Computed values

formula, space group, system, method, remark, calculated band-gap energy [eV], lab value
ordered W₀.₅Mo₀.₅Se₂, P-6m2, -, DFT (LDA), -, 0.85, "W0.5Mo0.5Se2 (monolayer, P63/mmc): optical gap 1.63 eV (monolayer, 12 K, photoluminescence)"
F₄GaNa, R-3m, -, DFT (r2SCAN), -, 5.37, -
O₂Zr, I4/m, -, DFT-PBEsol, -, 3.89, O2Zr (phase not stated): band gap 5.8 eV (indirect)
GeO₆Si₂, C2, -, GW (G0W0@PBEsol), -, 7.63, -
S₂Se₂SnTi, P3m1, -, rVV10, doubtful: the gap is so narrow that the bands may be crossed or inverted, 0.11, -
InN₈ScY₆, C2/m, -1.2% uniaxial deformation along [001], DFT-PBEsol, -, 0.39, -
AgBa₂Sb, Fm-3m, -1% biaxial strain parallel to (110), HSE06@PBE, -, 0.48, -
Cl₇Ga₄, R-3m, at a pressure of 4 GPa, TPSS, -, 2.98, -
CoMo₂S₄, C2/m, +2% biaxial strain parallel to (010), DFT-PBE, -, 0.00, -
cubic BaO₃Zr, Pm-3m, -2% uniaxial deformation along [111], HSE06@PBE, -, 4.90, "unstrained BaO3Zr (Pm-3m): band gap 4.97 eV (powder, 295 K, diffuse reflectance)"
PbZnSe2, P3m1, -, LAK, -, 0.92, -
2H-MoTe₂, P6₃/mmc, -, DFT (LDA), -, 0.55, "band gap 1.0 eV (2H, indirect, bulk)"
AlPt, R-3m, -, DFT-PBEsol, -, 0.00, "AlPt (cubic chiral B20 (FeSi type), P213): band gap 0 eV (metallic, no gap)"
Br₈Pb₃Sn, P-6m2, -, hybrid DFT (HSE06), -, 3.12, -
Au₃Cu₄, Imm2, +1% biaxial strain parallel to (001), DFT-PBE, -, 0.00, -
AsInS₂Te, Imm2, -, hybrid DFT (HSE06), "doubtful: the step to a band edge, which was taken from another method's bands, may not hold here", 0.63, -